Computed values

At the hybrid DFT (HSE06) level, an ultrathin sheet of PdN2O6 (space group P2_1/c) (thickness of 2 layers) shows a calculated minimum direct band gap of 3.585 eV and an orientationally averaged effective hole mass (harmonic average) of 2.994 m_0. According to hybrid DFT (HSE06), baryte (BaSO4) has an average volume per atom of 14.7 A^3/atom. Experimentally, it has a volume of 14.44 Å³/atom (293 K, diffraction).